DFT results

Rb₂TiF₆ (P-3m1, #164) / r2SCAN / volume per atom: 16 Å³ per atom
LuGaTeO₆ (P312, #149) / r2SCANh / volume per atom: 12 Å³ per atom
Np2Ru2Sn (P4/mbm) / r2SCAN / volume per atom: 21 Å³ per atom
Zr₆OsAs₂ (P-62m, #189) / r2SCAN / volume per atom: 20 Å³ per atom
NbSn13 (Pm) / r2SCAN / volume per atom: 27 Å³ per atom
MnTiO₄ (Cmmm, #65) / r2SCAN+U / volume per atom: 10 Å³ per atom
Ba3Ag3Bi2Sb (P3m1) / HSE06 / volume per atom: 33 Å³ per atom
Sr₃La₂Ge₃ (P6₃/mcm, #193) / r2SCAN / volume per atom: 33 Å³ per atom
PtI₄ (Fdd2, #43) / r2SCAN+rVV10 / volume per atom: 33 Å³ per atom [measured: PtI4 (Pbca): volume = 34.80 Å³/atom (diffraction)]
NaHgSb (P6₃/mmc, #194) / PBE / volume per atom: 31 Å³ per atom
Cs₄PbMnSe₄ (I222, #23) / PBE / volume per atom: 41 Å³ per atom
Cs₂Se (P6₃/mmc, #194) / rev-vdW-DF2 / volume per atom: 40 Å³ per atom
SrHBr (P4/nmm, #129) / PBE / volume per atom: 22 Å³ per atom [measured: volume = 21.99 Å³/atom (diffraction)]
Tl₄(SeO₃)(SeO₄) (Cm, #8) / r2SCAN+rVV10 / volume per atom: 19 Å³ per atom
TlTaSe₃ (Cmc2₁, #36) / HSEsol / volume per atom: 26 Å³ per atom
Na₃CoF₆ (R-3, #148), without spin polarization / r2SCAN+U / volume per atom: 13 Å³ per atom
Lu₃Ni₂ (R-3, #148) / r2SCAN / volume per atom: 20 Å³ per atom
Ac₂NiCoO₆ (R-3, #148) / HSE06 / volume per atom: 12 Å³ per atom
EuZn₂P₂ (P-3m1, #164) / r2SCAN+rVV10 / volume per atom: 19 Å³ per atom
Hf₉Re₄As (P6₃/mmc, #194) / r2SCAN / volume per atom: 20 Å³ per atom
Ca₃EuN₂H₂ (C2/m, #12) / r2SCAN / volume per atom: 16 Å³ per atom
CsRb₃S₂ (Pmc2₁, #26) / r2SCAN+rVV10 / volume per atom: 35 Å³ per atom
TiO₂-II (Pbcn, #60) / PBE / volume per atom: 10 Å³ per atom [measured: TiO2 (P42/mnm): volume = 10.39 Å³/atom (diffraction)]
LaTh₄Sb₁₂ (Im-3, #204) / r2SCAN / volume per atom: 37 Å³ per atom
CsV₂O₅ (Pna2₁, #33) / r2SCAN+U / volume per atom: 16 Å³ per atom [measured: CsV2O5 (P21/c): volume = 16.89 Å³/atom (diffraction)]
Cs₃NiO₂(O₂)₂ (C2, #5) / r2SCAN+U / volume per atom: 27 Å³ per atom
Li₂ZnB₂O₅ (P2₁, #4) / HSE06 / volume per atom: 8 Å³ per atom
CsRb3Cl4 (Im-3m) / r2SCAN+rVV10 / volume per atom: 31 Å³ per atom
Hg₃VS₂F₆ (C2/m, #12) / r2SCAN+rVV10 / volume per atom: 18 Å³ per atom
VRh (Cmmm, #65) / r2SCAN / volume per atom: 13 Å³ per atom [measured: VRh (P4/mmm): volume = 13.58 Å³/atom (diffraction)]
Th₂Mn₃Fe (C2, #5) / r2SCAN / volume per atom: 20 Å³ per atom
Sr₃W₂O₉ (R-3m, #166) / r2SCAN / volume per atom: 13 Å³ per atom